| formula | space group | case | theory | remark | result | experimental value |
|---|---|---|---|---|---|---|
| amorphous SiCN:H dielectric whose H atomic fraction is 39% (represented by Si36N22C28H54) | - | reaction Si-CH3 + NH3 → Si-NH2 + CH4 of one molecule with one Si-CH3 bond, site selected as typical, Si–C distance 1.87 Å, first shell of 2 N and 2 C for the attacked Si, 3 H and 1 Si for the leaving C, Si–C–neighbor angles 107°, 111°, 115° | rev-vdW-DF2 on r2SCAN+rVV10 geometries | barely checked against measurements; the glass is a bond-switching model; other bonds change too; probably about 0.2 eV too low, to judge by coupled cluster on molecules; includes the molecule's move from another atom, where it may react more easily | activation energy Ea from the lowest-energy pre-reaction state at the bond 1.16 eV | - |
| Si-N bond-breaking reaction in wet etching of silicon nitride (modeled as a Si(OH)3-N(SiH3)2 cluster) by aqueous OH⁻ with N(CH3)4⁺ | - | associative mechanism, 3 additional explicit waters, preformed etchant complex at 1 mol/L | PBE0-D3(BJ)/SMD//B3LYP-D4 | this method missed its lab check | G_rel of the reactant complex (RC) at 25 °C, with the infinitely separated reactants set to zero -24.6 kJ/mol; first transition-state free energy referenced to the reactants at infinite separation (silicon–oxygen bond formation, 25 °C) 39.2 kJ/mol; ΔG(INT) vs. separated reactants (adduct, 25 °C) 7.8 kJ/mol; Gibbs free energy of TS2 (Si–N bond cleavage with H transfer) relative to the separated reactants at 25 °C 44.0 kJ/mol; relative Gibbs energy of the post-reaction complex (25 °C, separated reactants as zero) -47.0 kJ/mol | - |
| reaction Ni(iPr-amd)2* + H* → Ni(iPr-amd)* + HiPr-amd* on Ni/Si-terminated NiSi(111) | - | HiPr-amd: N,N'-diisopropylacetamidine, iPr-amd: N,N'-diisopropylacetamidinate | optB88-vdW//rev-vdW-DF2 | this method puts whole depositions too far uphill | reaction energy for separately adsorbed reactants and products -2.08 eV | - |
| the gas-phase reaction CH3C(CH2)NCH2 → CH2CCH2 + CH2NH | - | - | CCSD(T)//PBE0-D3(BJ) | not checked against measurements | ΔH_298K of reaction 143.0 kJ/mol | - |
| monolayer H-terminated Si(110) (one H per top Si atom) after adsorbing 3.2 HCl molecules per nm² | - | surface unit cell of 1.25 nm² | HSE06//r2SCAN+rVV10 | a rebuilt layer, which a real surface needn't reach; r2SCAN+rVV10 missed its lab check on level shifts | VBM of the upper half of the slab vs. vacuum -5.60 eV; local LUMO energy in the slab's upper half (vacuum level as zero) -3.86 eV | - |
| gas-phase dissociation GaH(NMe2)2⁻ → GaH(NMe2) + NMe2⁻ | - | - | ωB97M-V//ωB97X-D3(BJ) | not checked against measurements; the ion is at best metastable | dissociation energy at 0 K 2.68 eV | - |
| NH-covered Ir(211) | - | 1.09 nm² surface supercell | rev-vdW-DF2 | - | work function at a coverage of 7.3 per nm² 3.69 eV; mean Bader partial charge summed over each adsorbate, at 7.3 adsorbates per square nanometer -0.55 e; work function at a coverage of 9.1 per nm² 3.67 eV; mean Bader partial charge summed over each adsorbate, at 9.1 adsorbates per square nanometer -0.55 e; work function at a coverage of 11.0 per nm² 3.64 eV; mean Bader partial charge summed over each adsorbate, at 11.0 adsorbates per square nanometer -0.54 e | - |
| initially bare bixbyite In2O3(111), after adsorbing 1.7 HCl per nm² | - | removal of one surface atom as H2O(g), 1.78 nm² cell | RPBE//r2SCAN+rVV10 | not checked against measurements; an upper bound | lowest removal energy found among the sites, with any ligands supplied by the surface 1.83 eV | - |
| substitutional W at the Zr site 4.6 Å below the Si-terminated ZrSi2(021) surface | - | axes c < a < b | r2SCAN+rVV10 on rescaled rev-vdW-DF2 geometries | the same calculation in rev-vdW-DF2 missed its lab check on pure metals | W-for-Zr substitution energy vs. solid tungsten and zirconium 2.56 eV | - |
| the aqueous oxidation of the Ge-Si bond of GeH(SiH3)(OH)-SiH3 (a cluster model of SiGe) by peracetic acid | - | 3 further explicit waters, etchant at 1 mol/L, multistep oxidation | ωB97M-V/C-PCM//B3LYP-D4 | this method missed its lab check; the change with temperature is unreliable; ωB97M-V's barriers for Ge and SiGe are far above those from measured etch rates | log10 k (Eyring, per bond, k in s⁻¹, 80 °C, 1 M etchant) -2.2 | - |
| amorphous Al2O3/amorphous InGaZnO4 heterostructure | - | O atom (bonded to 3 Al at 1.81 to 1.98 Å; 4.8 Å from the defect's centre; 1.0 Å into the amorphous Al2O3 from the interface) at an O vacancy (charge 0; 2.0 Å into the amorphous Al2O3 from the interface) in a stack | PBEsol ΔSCF on HSE06 geometries | atoms' shifts narrowly missed their lab check; one small model of the interface; includes a wider rearrangement of the stack; the band offset between the layers probably has the wrong sign | O 1s core-level shift with respect to the mean binding energy in the interior of a-InGaZnO4 without the defect 1.04 eV; initial-state part of ΔEB(O 1s) w.r.t. the mean EB of interior sites in amorphous InGaZnO4 with the defect absent -0.07 eV; core-hole relaxation contribution to the O 1s chemical shift vs. the defect-free a-InGaZnO4 interior average 1.11 eV | - |
| amorphous InZnO_x (In/Zn = 2/1) | - | O atom (bonded to 2 In and 1 Zn; 3.89 Å from the defect) at an O vacancy holding one H (charge +1; as H on metal; the missing O was bonded to 3 In; nearest metals In at 2.0 Å, In at 2.1 Å, In at 2.8 Å, In at 3.3 Å and In at 3.7 Å) | HSE06 on r2SCAN geometries | such values missed their lab check; a learned potential made the glass | ¹⁷O quadrupole coupling C_Q (eQV_zz/h) -3.73 MHz | - |
| zinc-blende ZnS | - | zinc divacancy (VZn–VZn), most stable geometry for each charge state | HSE06 | not checked against measurements | ΔEf (q = -2, EF = E_VBM) at a hydrostatic volume change ΔV/V0 = -1.5% -75 meV; ΔEf (q = -2, EF = E_VBM) at a hydrostatic volume change ΔV/V0 = +1.5% 43 meV; change in defect formation energy at -2% biaxial strain in the (001) plane, most favorable orientation, charge state -2, Fermi level at the VBM -352 meV; change in defect formation energy at +2% biaxial strain in the (001) plane, most favorable orientation, charge state -2, Fermi level at the VBM -226 meV; ΔE_form (-1% strain, uniaxial stress ∥ [110], q = -2, EF at VBM, most stable orientation) -168 meV; ΔE_form (+1% strain, uniaxial stress ∥ [110], q = -2, EF at VBM, most stable orientation) -60 meV | - |
| rhombohedral elemental mercury | R-3m | r2SCAN lattice parameters and atomic positions | PBEsol + Boltzmann transport with a constant mean free path | the same calculation in r2SCAN missed its lab check; the lattice has imaginary phonons at 295 K in one or more functionals | apparent Hall density at T = 295 K based on the magnitude of the average RH 7.06 ×10²² cm⁻³; Hall mobility per nm of mean free path at 295 K 0.730 cm²/(V s) | - |
| (111)-oriented polar orthorhombic Hf0.5Zr0.5O2 (space group Pca2_1) between short-circuited (0001)-oriented ruthenium electrodes | - | 6 cation planes thick, ordered alloy, hcp Ru strained to fit the film, abrupt single-domain model, polarization counted from cubic fluorite, polarized from bottom to top, with one added H atom in the bottom electrode, one per 45 Å², neutral cell | r2SCAN+rVV10 | not checked against measurements | distance from the added H to the nearest Ru (after relaxation) 1.81 Å | - |
| α-tungsten monoboride | - | - | rev-vdW-DF2 | - | volume per atom 10.4 Å3/atom | volume 10.27 Å³/atom (diffraction) |
| amorphous In-Ga oxide (In:Ga = 1:1) | - | O atom (bonded to 1 In and 2 Ga; 2.83 Å from the defect) at interstitial H (charge +1; as a hydroxyl; nearest metals Ga at 2.4 Å, In at 2.7 Å, Ga at 3.0 Å, Ga at 3.0 Å and In at 3.1 Å) | HSE06 on r2SCAN geometries | such values missed their lab check; a learned potential made the glass | ¹⁷O quadrupole coupling C_Q (eQV_zz/h) 5.10 MHz | - |
| C at the asymmetric 35.4° grain boundary (1 -4 1)/(-11 -4 5) (Σ27) in bcc Mo | - | putative ground state, 6.33 solutes/nm² | r2SCAN + Landauer transport | this method missed its lab check on pure metals' clean boundaries; the solute changed the boundary's structure | impurity-induced excess boundary resistance (resistance × area) 0.263 fΩ m²; RA 1.21 fΩ m²; mean electron reflectance with the (1 -4 1) grain as the incident side 59.9 %; mean electron reflectance with the (-11 -4 5) grain as the incident side 59.2 %; Landauer conductance per unit area 0.4932 ×10¹⁵ S/m² | - |
| substitutional Mn on the Al site at the Σ3 (112)[1-10] symmetric tilt grain boundary of CsCl-type NiAl | - | 1 solute atom per 0.80 nm² | RPBE | not checked against measurements | change in ideal work of separation per segregant atom, Rice-Wang thermodynamic model, segregant at its most favourable site on either fracture surface (negative if embrittling) 0.11 eV | - |
| polar Pca2₁ Hf0.5Zr0.5O2 with cation-site fractions of 6.25% Ba and 12.5% Ta | - | fully relaxed, one Hf13Zr13Ta4Ba2O64 special quasirandom structure (SQS), single-domain, x_1 along the long axis and x_3 along P, with P referenced to fluorite | HSE06 | not checked against measurements | elastic tensor component C44 85 GPa; elastic tensor component C55 63 GPa; elastic tensor component C66 101 GPa | - |
| gas-phase dissociative electron attachment e⁻ + Mg(NEt2)(OH) → Mg(NEt2) + OH⁻ | - | - | PBE0-D3(BJ)//ωB97X-D3(BJ) | not checked against measurements | thermochemical reaction threshold ΔE(0 K) 2.90 eV | - |
| short-circuited IrAl/PbTiO3/IrAl (001) heterostructure with Ir-terminated IrAl and with PbTiO3 in the tetragonal P4mm phase | - | 16 cation planes thick, ending in TiO2 below and PbO above, CsCl-type IrAl strained to fit the film, abrupt single-domain model | PBEsol on r2SCAN+rVV10 geometries | not checked against measurements; the electrode is strained by up to 8.3%; carriers spilled into the film in r2SCAN+rVV10, so barriers and fields reflect a pinned band edge, not the interface | up-minus-down polarization difference in n-type SBH, averaged over both electrodes 0.45 eV | - |
| one Pt atom on free-standing monolayer 1H-MoS2 with a vacancy of one Mo and three of its S neighbours (cut from the upper face) | - | where it lands from below | r2SCAN+rVV10 | - | Pt Bader charge -0.05 e; Pt magnetic moment (Hirshfeld) 0.00 μ_B; total magnetic moment 0 μ_B; nearest-neighbor Pt–S distance 2.26 Å; nearest-neighbor Pt–Mo distance 2.69 Å | - |
| the gas-phase reaction ZrCl3(NMe2) → ZrHCl3 + MeN=CH2 | - | - | r2SCAN-D4//PBE0-D3(BJ) | not checked against measurements; the saddle lies below the separated products | ΔH‡ (298 K), one step 184.5 kJ/mol | - |
| non-crystalline In–Ga–Zn oxide with [In]:[Ga]:[Zn] = 2:1:1 | - | O atom (of a hydroxyl; neighbours Zn at 1.97 Å (which has 4 O), In at 2.23 Å (6 O), In at 2.30 Å (5 O); H at 0.987 Å; 0.99 Å from the defect) at interstitial H (charge -1; as a hydroxyl; nearest metals Zn at 2.5 Å, Ga at 2.8 Å, In at 2.8 Å, In at 3.0 Å and In at 3.0 Å) | LAK on r2SCAN geometries | such values missed their lab check; a learned potential made the glass; it may ionize in a larger cell; metals trap two of the electrons, and in HSE06 such forms are almost never as stable as charge +1 | ¹⁷O quadrupole coupling C_Q (eQV_zz/h) -5.82 MHz; EFG asymmetry parameter η 0.06 | - |
| amorphous In-Ga-Zn oxide (In:Ga:Zn = 1:3:2) | - | In atom (bonded to 5 O; 3.31 Å from the defect) at interstitial H (charge -1; as a hydroxyl; nearest metals Zn at 2.6 Å, Ga at 2.6 Å, Ga at 2.7 Å, In at 3.3 Å and In at 3.3 Å) | r²SCAN | such values missed their lab check, which had only other elements; a learned potential made the glass; metals trap two of the electrons, and in HSE06 such forms are almost never as stable as charge +1 | quadrupole coupling constant C_Q of ¹¹⁵In 286 MHz; EFG asymmetry parameter η 0.43 | - |
| Hf2Si2O5N2 in non-crystalline form | - | reaction Si-N + NH3 → Si-NH2 + H-N of one molecule with one Si-N bond, lowest-lying among such bonds considered | r2SCAN+rVV10 | this method missed its lab check on reaction energies; a learned potential made the glass; the search is unsure in glasses with a metal | overall reaction energy from the free gas molecule and guest-free glass to the product (negative if downhill) -1.48 eV | - |
| splitting of CH3NH* into co-products CH3* and NH* on the (0001) face of cobalt | - | - | harmonic transition-state theory on optB88-vdW//rev-vdW-DF2 | the same calculation in rev-vdW-DF2 missed its lab check on barriers | log10 of the rate constant of the forward reaction in s⁻¹ at 200 °C 1.2; log10 of the rate constant of the forward reaction in s⁻¹ at 300 °C 3.3; log10 of the rate constant of the forward reaction in s⁻¹ at 400 °C 4.8; common logarithm of the rate constant of the back reaction in s⁻¹ per site, at 300 °C and unit coverages -2.1 | - |
| wurtzite Al0.83Sc0.17N with O on 12.5% of the anion sites and compensating vacancies on 4.17% of the cation sites | - | stress-free, one quasi-random Al38Sc8N42O6 cell | r2SCAN+rVV10 | - | density 3.281 g cm⁻³; effective polar phonon frequency (⊥ c) 637 cm⁻¹; effective polar phonon frequency parallel to c 470 cm⁻¹ | - |
| the second intermediate in the aqueous cleavage of the Ge-Ge bond of Ge(GeH3)(OH)2-GeH3 (a cluster model of germanium) by water (helped by ethylenediamine) | - | 3 further explicit waters, etchant at 1 mol/L, associative path; at this point: with the bond broken and a new group on the center | ωB97M-V/SMD//B3LYP-D4 | - | IAO charge on the central Ge atom 1.34 e; charge of the departing Ge atom in the intrinsic atomic orbital basis -0.41 e | - |
| amorphous Ga2O3 | - | Ga atom (with a share of the trapped electrons; neighbours O at 1.87, 1.89 and 1.96 Å; nearest metal Ga at 2.38 Å; 2.82 Å from the defect) at interstitial H (charge -1; as a hydroxyl; nearest metals Ga at 2.4 Å, Ga at 2.4 Å, Ga at 2.8 Å, Ga at 3.0 Å and Ga at 3.3 Å) | r²SCAN | such values missed their lab check; a learned potential made the glass; metals trap two of the electrons, and in HSE06 such forms are almost never as stable as charge +1; includes a lasting rearrangement of the glass; the sign means little, as η is near 1 | ⁷¹Ga quadrupole coupling constant (C_Q) 28.3 MHz; EFG asymmetry parameter η 0.97 | - |
| gas-phase ion-pair formation e⁻ + GeCl(OMe) → GeCl⁺ + OCH3⁻ + e⁻ | - | - | B2GP-PLYP-D3(BJ)//ωB97X-D3(BJ) | not checked against measurements | thermochemical reaction threshold ΔE(0 K) 9.82 eV | - |